{"compound": "Fe-Pt-Pd-Ni compound FePtPdNi", "space_group": "Pmmm, #47", "system": "-4.5% biaxial strain in the (010) plane", "method": "LDA (VWN)", "net magnetic moment [μB/atom]": 1.1}
{"compound": "hcp Al", "space_group": "P63/mmc", "method": "LDA", "lowest optical phonon at the zone centre (negative if imaginary) [cm⁻¹]": 146.6}
{"compound": "B2NAs", "space_group": "Cmm2", "method": "GW (G0W0 from PBE)", "computed band gap [eV]": 1.2}
{"compound": "chalcopyrite zinc tin phosphide", "method": "r²SCAN", "bulk modulus [GPa]": 74, "experiment": "bulk modulus 69.4 GPa (chalcopyrite, 298 K)"}
{"compound": "Cs6OI4", "space_group": "R-3c, #167", "method": "PW91", "computed band gap [eV]": 1.9}
{"compound": "VZrTi2Si8 (vanadium zirconium titanium silicide)", "space_group": "Amm2, #38", "method": "LDA", "density of states within about 0.4 eV of the Fermi level [states/eV per atom]": 0.390}
{"compound": "GeSSe", "space_group": "P3m1", "method": "rVV10", "formation energy [eV/atom]": -0.2}
{"compound": "CoAl (cobalt aluminide)", "space_group": "R-3m, #166", "system": "spins ferromagnetic", "method": "BLYP", "volume [Å³/atom]": 13}
{"compound": "Pb2SnTiO6 (lead tin titanium oxide)", "space_group": "R3m, #160", "method": "PBEsol+U", "mean electron effective mass [m_e]": 0.42}
{"compound": "NbW3S2Se6", "space_group": "P3m1", "method": "vdW-DF", "computed band gap [eV]": 0.0}
{"compound": "ordered PbS0.5Se0.5", "space_group": "P4mm, #99", "method": "r2SCAN+rVV10", "computed band gap [eV]": 0.5, "experiment": "PbS0.5Se0.5 (alloy, Fm-3m): band gap 0.33 eV (300 K)"}
{"compound": "V2TaMoO8", "space_group": "Cmmm", "method": "MS2", "net magnetic moment [μB/atom]": 0.4}
{"compound": "Cs6ZnSnTe6", "space_group": "Cm", "method": "PET-OMat-S+D3(BJ) (machine-learned potential)", "bulk modulus [GPa]": 12}
{"compound": "ordered Ge0.5Si4.5C", "space_group": "Pm, #6", "system": "+2% uniaxial strain along [100], other dimensions held", "method": "PBE+D3", "density of states within about 0.4 eV of the Fermi level [states/eV per atom]": 0.092}
{"compound": "SnCdGe2P4", "space_group": "Cm", "method": "PET-OMat-S (machine-learned potential)", "bulk modulus [GPa]": 37}
{"compound": "In2GaPSb2", "space_group": "Imm2, #44", "system": "on the lattice of In2AlPSb2", "method": "GGA-PBEsol", "mean distance to the nearest neighbour [Å]": 2.627, "mean distance from the Ga site to its 4 nearest neighbours [Å]": 2.566}
{"compound": "LiCrNbO4 (lithium chromium niobium oxide)", "space_group": "Imma, #74", "method": "MACE-MPA-0 (machine-learned potential)", "remark": "doubtful: it relaxed to a cell whose proportions differ from the given one's by over 8%", "shear modulus (Hill average) [GPa]": 47.44, "Young's modulus (Hill average) [GPa]": 125.0, "Poisson's ratio (Hill average)": 0.318, "longitudinal speed of sound in a polycrystal [km/s]": 6.272, "transverse speed of sound in a polycrystal [km/s]": 3.241, "elastic Debye temperature [K]": 480.9}
{"compound": "ordered Mg0.75Cd0.25F2", "space_group": "Amm2, #38", "method": "GGA-PBEsol", "volume [Å³/atom]": 12}
{"compound": "YNbO4 (yttrium niobate)", "space_group": "P-4m2, #115", "method": "GGA-PBE", "computed band gap [eV]": 1.7, "experiment": "YNbO4 (C2/c): optical gap 4.4 eV (luminescence excitation spectrum)"}
{"compound": "ordered W0.5Mo0.5SSe", "space_group": "Cm, #8", "system": "+1% biaxial strain in the (100) plane", "method": "PBE+D3(BJ)", "volume [Å³/atom]": 19}
{"compound": "Hf2CoNi3Si4 (hafnium cobalt nickel silicide)", "space_group": "C222, #21", "system": "-1% uniaxial strain along [100]", "method": "GGA-PBEsol", "net magnetic moment [μB/atom]": 0.1}
{"compound": "Nb2TaPdSi4 (niobium tantalum palladium silicide)", "space_group": "Pm, #6", "method": "GGA-PBEsol", "volume [Å³/atom]": 15}
{"compound": "Ge2Si", "space_group": "I-4m2, #119", "method": "Tersoff (force field)", "remark": "without LO-TO splitting", "highest zone-center phonon frequency [cm-1]": 441}
{"compound": "HgZn2SeTe2", "space_group": "P3m1, #156", "system": "-3.6% biaxial strain in the (0001) plane", "method": "PBE+D3", "volume [Å³/atom]": 27}
{"compound": "ordered Si0.125Ge0.875", "space_group": "P3m1, #156", "method": "GGA-PBE", "volume [Å³/atom]": 23}
{"compound": "Ir5Ni3Ge4 (iridium nickel germanide)", "space_group": "Pmm2, #25", "method": "GGA-PBEsol", "lattice constant a [Å]": 3.978, "lattice constant b [Å]": 5.325, "lattice constant c [Å]": 7.608, "density [g/cm³]": 14.71, "mean distance to the nearest neighbour [Å]": 2.451, "shortest distance from Ni to its first shell of neighbours [Å]": 2.322}
{"compound": "K2SnCl6", "space_group": "P21/c", "system": "+2.4% biaxial strain in the (010) plane", "method": "r²SCAN", "mean electron effective mass [m_e]": 0.79}
{"compound": "ordered W0.5Mo0.5Ge0.25Si1.75", "space_group": "P4mm, #99", "method": "GGA-PBEsol", "remark": "doubtful: it includes the strain energy of another functional's geometry", "formation energy [eV/atom]": -0.5}
{"compound": "ordered MgSe0.75S0.25", "space_group": "Pm-3m, #221", "system": "+3.6% shear strain between [001] and [110]", "method": "rev-vdW-DF2", "energy relative to the unstrained cell [meV/atom]": 3.785, "shear stress [GPa]": 1.709}
{"compound": "NbTi3O8 (niobium titanium oxide)", "space_group": "C2/m, #12", "system": "+2.4% uniaxial strain along [100]", "method": "GGA-PBE", "remark": "doubtful", "density of states within about 0.4 eV of the Fermi level [states/eV per atom]": 0.357, "spin polarisation near the Fermi level [%]": 18.57}
{"compound": "LiAuPbN2", "space_group": "P-4m2", "system": "on the lattice of LiAgPbN2", "method": "GGA-PBEsol", "density of states within about 0.2 eV of the Fermi level [states/eV per atom]": 0.293}
{"compound": "ScBN2", "space_group": "P3m1", "method": "PET-OMAD-S (machine-learned potential)", "lowest optical phonon at the zone centre (negative if imaginary) [cm⁻¹]": 105.8}